Computed values

crystal	symmetry	system	functional	remark	result	measured
monoclinic GaInO3	C2/m	-	rev-vdW-DF2	-	calculated smallest direct gap 1.664 eV	band gap = 3.3 eV (β-Ga2O3 type, approximate)
1T-CrTe2	P-3m1	-	PBEsol	-	net moment 0.80 μB/atom	saturation moment per atom = 0.5667 μB
Ga3Ir	P42/mnm	(100) surface plane, thickness t = 9.7 Å	r2SCAN	-	density of states within about 0.2 eV of the Fermi level 0.374 states/eV per atom	-
Ge8S2Se3Te3	Pm	-	LDA	doubtful: it includes the strain energy of another functional's geometry	energy of formation -0.11 eV/atom	-
Bi2ZnTe4	R-3m	-	rev-vdW-DF2	-	lattice constant a 4.332 Å; lattice constant c 40.58 Å; density 7.507 g/cm³; mean distance to the nearest neighbour 3.004 Å; mean spacing of the layers 13.53 Å	-
NiCo2Ir	-	(100)-oriented film, thickness ≈ 10 Å, indexed as {100} in the underlying tetragonal cell	PBE	-	lattice constant a 2.612 Å; lattice constant b 7.139 Å; mean distance to the nearest neighbour 2.437 Å; height between the outermost atoms 8.817 Å	-
PtZr3Se8	-	two-dimensional crystal	GFN1-xTB (tight binding)	doubtful: the cell and its end members may not have kept one structure	energy of mixing from PtSe2 and ZrSe2 as such sheets -86.21 meV/atom	-
CuP2	P21/c	neutral P-on-Cu antisite, 24-atom cell	HSE06	-	calculated widest gap near the Fermi level 0.388 eV; calculated gap between filled and empty levels 0.388 eV	undoped CuP2 (P21/c): band gap = 1.51 eV (optical absorption edge at room temperature)
HfTiCN	R3m	(11-20) surface plane, thickness t = 7.8 Å	PBE	doubtful: it includes the strain energy of another functional's geometry	surface energy 3.12 J/m2	-
Pt2SSeTe2	P3m1	two-dimensional crystal, 1-layer slab	PBE+D3(BJ)	doubtful: the gap is so narrow that the bands may be crossed or inverted	calculated smallest direct gap 0.703 eV	-
alpha-gold monoselenide	C2/m	-	PBE+D3	-	calculated band gap 0.00 eV	AuSe (β, C2/m): band gap = 0.7 eV (bulk)
WSSe	P-6m2	neutral point defect Se_S, 24-atom supercell	PBE+D3(BJ)	-	mean outward shift of the defect site's first shell of neighbours 0.025 Å; largest shift of a host atom 0.026 Å	-